First-principles data

## zinc-blende CdS [F-43m]
DFT (PBEsol) results
Poisson's ratio (Voigt–Reuss–Hill average): 0.370
speed of sound (longitudinal, polycrystalline): 4.187 km s⁻¹
isotropic aggregate VS: 1.904 km s⁻¹
Debye temperature ΘD from the average sound velocity: 219.0 K
experiment: CdS (P63mc): Poisson's ratio 0.364 (isotropic average of measured elastic constants), longitudinal speed of sound 4.25 km/s (single crystal, low temperature, resonant Brillouin scattering), transverse speed of sound 1.76 km/s, Debye temperature 216 K (calorimetric, low-temperature limit, T = 0; Mn impurity present)